Calculated properties

crystal & space group & case & functional & result & measured \\
\hline
Ba3OTe2 & P4/nmm & - & r2SCAN+rVV10 & mean atomic volume 36 A^3/atom & - \\
V3CP & Cmcm & - & DFT-r2SCAN & mean atomic volume 11 A^3/atom & - \\
(001) Pd$_2$Te surface & Pnma, no. 62 & - & RPBE & E$_{ads}$(H) from RPBE 0.14 eV; DFT-RPBE OOH adsorption energy 4.337 eV; ΔE(*H) − ΔE(*OOH) (GGA-RPBE) -4.20 eV & - \\
YBiO$_4$ & P2/c, no. 13 & - & DFT-r2SCAN & K$_0$ 134 GPa & - \\
(111) K$_2$P$_3$ surface & Fmmm, no. 69 & - & HSE06, as a correction to r2SCAN+rVV10 & HSE06 depth of the valence band maximum below the vacuum level 2.90 eV; electron affinity (EA) from the HSE06 hybrid functional 1.63 eV & - \\
Bi$_5$Fe$_2$O$_{12}$ & C2/m, no. 12 & - & r2SCAN+rVV10 & maximum local magnetic moment 3.41 μB; saturation magnetic polarisation J$_s$ 0.00 T; modulus of the electron spin polarization P(E$_F$) 0.00 %; min(E$_{non}$-FM) − E$_{FM}$ -17 meV per magnetic atom & - \\
MgHfO3 & R-3 & - & DFT-HSE06 & computed E$_g$^dir 6.77 eV; computed band gap with SOC 6.72 eV & - \\
SrRhPb & C2/m, no. 12 & - & DFT-r2SCAN & G-modulus 23 GPa; elastic modulus 58 GPa & - \\
Sr2CuO3 & Immm & - & DFT-r2SCAN & mean atomic volume 14 A^3/atom & volume = 14.54 Å³/atom (diffraction) \\
Al$_2$Te$_5$ & C2/m, no. 12 & - & r2SCAN+rVV10 & ΔH$_f$ -0.4 eV/atom & - \\
Ba(N3)2 & P21/m & - & DFT-r2SCAN & K$_0$ 39 GPa & bulk modulus = 42 GPa \\
BeZnSi$_2$As$_4$ & I-4, no. 82 & nickel dopant on a silicon site & r2SCAN, against HSE06's band edges & donor depth below E$_c$ 1.51 eV; acceptor CTL w.r.t. VBM 0.76 eV; depth of the defect's deepest level from the nearer band edge 0.76 eV; peak emission energy E$_{em}$ of the defect 0.83 eV; classical capture barrier 1.08 eV & - \\